Calculated properties

PET-OMat-S (machine-learned potential) run on moganite (SiO2), +3% biaxial strain in the (100) plane (remark: doubtful) finished: V/N = 14.5 A^3/atom [expt.: unstrained SiO2 (C2/c): volume 12.67 Å³/atom (298 K, diffraction)]
HISS run on TaNbW10 (P-1) finished: V/N = 16.0 A^3/atom
SevenNet-0 (machine-learned potential) run on rhombohedral Mg3RbCs2H9 (R-3m) finished: V/N = 16.4 A^3/atom
DFT-r2SCAN run on trigonal ZrY2N3 (P-3m1), at 4 GPa finished: V/N = 13.3 A^3/atom
DFT-HSE06 run on tetragonal SnInAu2Ba (I-4m2) finished: V/N = 26.4 A^3/atom
DFT-HSE06 run on orthorhombic Y3MgO (Pmmm) finished: V/N = 23.4 A^3/atom
DFT-r2SCAN run on tetragonal Ru2SrGeP (I4mm) finished: V/N = 18.4 A^3/atom
r²SCAN+D3(BJ) run on rhombohedral Sb2S2Se (R-3m), at 4.5 GPa finished: V/N = 23.0 A^3/atom
MACE-MPA-0 (machine-learned potential) run on BaCa2O3 (Immm) finished: V/N = 17.5 A^3/atom
r²SCAN+SOC run on BaAu3Si (I4mm) finished: V/N = 22.4 A^3/atom
MACE-MPA-0 (machine-learned potential) run on tetragonal TiZrBa2N4 (P4mm), +1.2% biaxial strain in the (001) plane finished: V/N = 17.8 A^3/atom
r²SCAN+D3(BJ)-ATM run on tetragonal Al4Ir6VTa (I4/mmm) finished: V/N = 13.8 A^3/atom
DFT-PBEsol run on tetragonal CdBeGe2As4 (I-4) finished: V/N = 22.2 A^3/atom
SevenNet-0+D3(BJ) (machine-learned potential) run on monoclinic ScSb2Se2S2Br (C2/m), -1% uniaxial strain along [010] finished: V/N = 23.6 A^3/atom
r²SCAN+rVV10 run on orthorhombic ZrSi2 (Cmmm) finished: V/N = 16.9 A^3/atom [expt.: ZrSi2 (Cmcm): volume 16.71 Å³/atom (diffraction)]
DFT-PBEsol run on rhombohedral AlIn3Se6 (R3), +0.75% biaxial strain in the (0001) plane finished: V/N = 24.3 A^3/atom
DFT-PBEsol run on trigonal Mg5CaAs4 (P-3m1) finished: V/N = 21.9 A^3/atom
DFT-PBEsol run on orthorhombic Au3W (Pmmm) finished: V/N = 16.5 A^3/atom
r²SCAN+D3(BJ)+SOC run on tetragonal GaAgPtPd (I4/mmm), -1% biaxial strain in the (001) plane finished: V/N = 14.9 A^3/atom
rVV10 run on Sn2O3 (C2/m), +2% biaxial strain in the (001) plane finished: V/N = 16.5 A^3/atom
DFT (LDA) run on epsilon-Ti2N (P42/mnm) finished: V/N = 11.7 A^3/atom [expt.: volume 12.37 Å³/atom (diffraction)]
DFT-r2SCAN run on rhombohedral LuNaS2 (R-3m), -1.5% biaxial strain in the (0001) plane finished: V/N = 21.2 A^3/atom [expt.: unstrained LuNaS2 (R-3m): volume 21.69 Å³/atom (300 K, diffraction)]
DFT-r2SCAN run on rhombohedral Ni3Li2Si (R-3m) finished: V/N = 12.1 A^3/atom
DFT-PBEsol run on Y3Zn2 (Cmmm) finished: V/N = 24.4 A^3/atom
PET-OMAD-S (machine-learned potential) run on galena (PbS), +2% biaxial strain in the (111) plane finished: V/N = 26.1 A^3/atom [expt.: unstrained PbS (Fm-3m): volume 25.86 Å³/atom (120 K, diffraction)]
DFT-PBEsol run on monoclinic AlGaB2N4 (Pm), -1.5% biaxial strain in the (010) plane finished: V/N = 8.0 A^3/atom
DFT (LDA) run on Ag2HfCl6 (P-31m) finished: V/N = 23.0 A^3/atom
DFT-PBEsol run on trigonal Hg2SSe (P3m1) finished: V/N = 27.1 A^3/atom
DFT-HSE06 run on tetragonal Zn2Hg2MgSe5 (I-4m2) finished: V/N = 26.2 A^3/atom
DFT-r2SCAN run on tetragonal Ir2CaSrSi2 (P4mm) finished: V/N = 22.1 A^3/atom
DFT-PBEsol run on rhombohedral Al2Ga3N3P2 (R3m) finished: V/N = 14.3 A^3/atom
PET-OMat-S (machine-learned potential) run on Hf3TaC2N2 (P4/mmm) finished: V/N = 11.8 A^3/atom